Simulation summary

ordered Mg₀.₂₅Hg₀.₇₅S₀.₂₅Se₀.₅Te₀.₂₅ in Cm, +2.4% biaxial strain in the (100) plane, other dimensions held by SevenNet-l3i5+D3(BJ) (machine-learned potential) -> strain energy 10.23 meV/atom, average in-plane stress (tensile positive) 2.233 GPa
MgZnCuInS₄ in I4̄, +6.75% shear strain between [001] and [110] by hybrid DFT (HSE06) -> computed smallest valence-to-conduction band gap at the same k-point 2.113 eV
LiMgAuSe₂ in Pccm by DFT (r2SCAN) -> minimum optical phonon frequency ω_min at the Γ point (imaginary modes negative) 38.11 cm^-1, mean clamped-ion dielectric constant 5.723, zero-frequency electronic refractive index (directional average) 2.392
La₂YO₃ in P3̄m1, +2.4% biaxial strain in the (0001) plane by DFT (PBEsol) (remark: without LO-TO splitting) -> highest optical phonon frequency at Γ 363 cm^-1
TiTa₂W₃ in P2/m by AM05 (remark: doubtful: it includes the strain energy of another functional's geometry) -> ΔEf 0.0 eV/atom
CaClI in C2/m, at 1.5 GPa by HSE06+D3 -> computed smallest valence-to-conduction band gap at the same k-point 5.238 eV
CdSnSiO₅ in C2/c by optB88-vdW -> computed band gap 2.0 eV
InSbF₆ in C2/m by r2SCAN+D3(BJ)-ATM -> mean clamped-ion dielectric constant 2.593, zero-frequency electronic refractive index (directional average) 1.610
SnPtS₂Te₂ in P2/m by DFT-LDA (remark: doubtful: it relaxed to a cell whose proportions differ from the given one's by over 8%) -> DOS within ~0.2 eV of EF 0.288 states/eV per atom
FePtP in P4/nmm by DFT (r2SCAN) (remark: without LO-TO splitting) -> highest optical phonon frequency at Γ 493 cm^-1
Ru2Pd4NiPtGe4 in I-42m by DFT (PBEsol) -> DOS within ~0.4 eV of EF 0.762 states/eV per atom, Hill shear modulus 33.67 GPa, Hill-averaged Young's modulus 95.09 GPa, maximum phonon frequency at Γ (simulation cell) 302.8 cm^-1, Voigt-Reuss-Hill Poisson ratio ν_VRH 0.412, polycrystalline longitudinal sound velocity 4.530 km/s
ordered Mo₁.₅W₀.₅IrNi in Fmm2 by DFT (r2SCAN) -> volume per atom 14 A^3/atom
fluorite-type nickel disilicide by optB88-vdW -> computed band gap 0.0 eV
Ca₃VN₃ in Cmcm by PET-OMat-S (machine-learned potential) -> volume per atom 16 A^3/atom [experiment: volume = 16.04 Å³/atom (diffraction)]
YCd₂AsO₆ in R3, on the lattice of YCd2SbO6 by DFT (PBEsol) -> εs 24
Li₂MgCdBiSb in Pmm2, +3.6% shear strain between [001] and [100] by hybrid DFT (HSE06) -> computed band gap 0.9 eV
AlSi₅Mo₂Ru₄ in I4/mmm by hybrid DFT (HSE06) -> volume per atom 13 A^3/atom
GaN in P63/mmc by DFT (PBEsol) -> computed band gap 1.2 eV [experiment: GaN (wurtzite, P63mc): band gap = 3.5 eV (300 K)]
Ta₂Al₃ in C2/m by DFT (r2SCAN) -> DOS within ~0.2 eV of EF 0.391 states/eV per atom, isotropically averaged Drude plasma energy 4.102 eV, directionally averaged resistivity–mean free path product 16.07 10⁻¹⁶ Ω m²
TiMo₄Al₃ in I4/mmm, on the lattice of TiCu4Al3 by r2SCAN-L -> DOS within ~0.2 eV of EF 1.024 states/eV per atom
GeBiF₅ in C2/c by hybrid DFT (HSE06) -> computed band gap 4.2 eV
TaW in Cmme by DFT (r2SCAN) -> room-temperature resistivity 8 uOhm cm
Na₂CaSnSTe₃ in Cm, +3% biaxial strain in the (100) plane, other dimensions held by DFT (PBEsol) (remark: doubtful) -> mean clamped-ion dielectric constant 5.002, zero-frequency electronic refractive index (directional average) 2.236
Sr₂PdO₄ in Cmmm by vdW-DF3-opt1 -> mh* (harmonic average over directions) 1.563 m_e